NiSO₄·H₂O (C2/c, monoclinic); rev-vdW-DF2, Reuss's bound, as under hydrostatic pressure; bulk modulus: 65 GPa; vs experiment: bulk modulus = 63.4 GPa (single crystal, single-crystal XRD in a diamond-anvil cell to 2.3 GPa)
L12 Cu₃Au; LAK; bulk modulus: 134 GPa; vs experiment: bulk modulus = 152 GPa
Nb₄AlC₃ MAX phase; DFT-PBE; bulk modulus: 216 GPa
alpha-silver gallium oxide (R-3m, rhombohedral); HSE06+D3; bulk modulus: 167 GPa; vs experiment: bulk modulus = 172 GPa (delafossite, powder, high-pressure X-ray diffraction)
PrFe₄P₁₂ (Im-3, cubic); RPBE; bulk modulus: 148 GPa
NaCl-type barium sulphide; r2SCANh; bulk modulus: 45 GPa; vs experiment: bulk modulus = 55.1 GPa (diamond-anvil powder XRD)
CoBr₂ (cobalt bromide) (P-3m1, trigonal); rVV10, Reuss's bound, as under hydrostatic pressure; bulk modulus: 24 GPa; vs experiment: bulk modulus = 24.9 GPa
scheelite-type lead(II) molybdate; revTPSS; bulk modulus: 71 GPa; vs experiment: bulk modulus = 72.4 GPa (wulfenite, single crystal, 298 K, adiabatic)
Ta4AlC3 (P63/mmc); rev-vdW-DF2; bulk modulus: 244 GPa; vs experiment: bulk modulus = 261 GPa (high-pressure X-ray diffraction)
UO2 (Fm-3m); r2SCAN+U; bulk modulus: 204 GPa; vs experiment: bulk modulus = 212 GPa (cubic, 293 K, polycrystal average from single-crystal data)
monoclinic zirconium dioxide; HSEsol, Reuss's bound, as under hydrostatic pressure; bulk modulus: 184 GPa; vs experiment: bulk modulus = 159 GPa (powder, 298 K, synchrotron X-ray diffraction under hydrostatic pressure)
Os (osmium) (P6₃/mmc, hexagonal); revTPSS; bulk modulus: 442 GPa; vs experiment: bulk modulus = 406 GPa (hcp, polycrystal, 298 K, isothermal, ultrasonic)